DFT results

crystal & symmetry & case & measured & method & remark & result \\
\hline
Hg₃SSeTe & Cc, No. 9 & - & - & BEEF-vdW & - & formation energy -0.1 eV per atom \\
Cs$_2$Ag$_2$ZnHgSe$_4$ & C222, No. 21 & - & - & HSE03+SOC & doubtful: the cell and its end members may not have kept one structure & energy of mixing from CsAgHgSe2 and CsAgZnSe2 in the I-4m2 structure -7.890 meV/atom \\
wolframite indium orthotantalate & - & under uniaxial strain of +1% in the [010] direction & unstrained InTaO4 (P2/c): highest zone-centre phonon 829 cm⁻¹ (powder, Raman scattering) & r²SCAN & without LO-TO splitting & highest zone-center phonon 817 cm⁻¹ \\
Ge$_2$SnTeS$_3$ & Cm, No. 8 & - & - & PET-OMAD-S (machine-learned potential) & - & shear modulus (Hill average) 19.50 GPa; Young's modulus (Hill average) 49.27 GPa; highest zone-centre vibration of the computed cell 277.4 cm⁻¹; energy of mixing from Ge2SnTe4 and Ge2SnS4 in the C2/m structure 10.48 meV/atom; Poisson's ratio (Hill average) 0.263; longitudinal speed of sound in a polycrystal 3.529 km/s \\
ZrNbMo$_2$N$_4$ & Pmm2, No. 25 & - & - & PET-OMat-S (machine-learned potential) & - & bulk modulus 306 GPa \\
SrCo$_2$Al$_3$ & P6/mmm, No. 191 & - & - & PBEsol & - & volume 17 Å³ per atom \\
CdLaLuSiO$_6$ & R3, No. 146 & - & - & PBEsol & - & electron effective mass 0.44 electron masses \\
Zr4Pt3NiGe4 & R3m & - & - & r²SCAN0 & - & computed smallest direct gap 2.562 eV \\